Computed values

tetragonal CaRb₂F₄ (I4/mmm) by r²SCAN+D3(BJ) -> volume 19.3 Å³ per atom
monoclinic CsLa₂NaTe₄ (P2/m) by DFT-r2SCAN -> volume 40.7 Å³ per atom
tetragonal Al₃Ir₄W (P4/mmm), at the lattice parameters of WCu₄Al₃ by DFT-PBEsol -> resistivity from phonons at 300 K (in the basal plane) 5.754 μΩ cm, resistivity from phonons at 300 K (along c) 5.934 μΩ cm, electron-phonon coupling constant λ 0.247, electrons' mean free path at 300 K 29.48 nm
alpha-V₂O₅, under biaxial strain of +1.5% in the (100) plane by DFT-r2SCAN (remark: without LO-TO splitting) -> highest zone-center phonon 1057 cm⁻¹; vs measured: unstrained V2O5 (Pmmn): highest zone-centre phonon = 992 cm⁻¹ (Raman spectroscopy)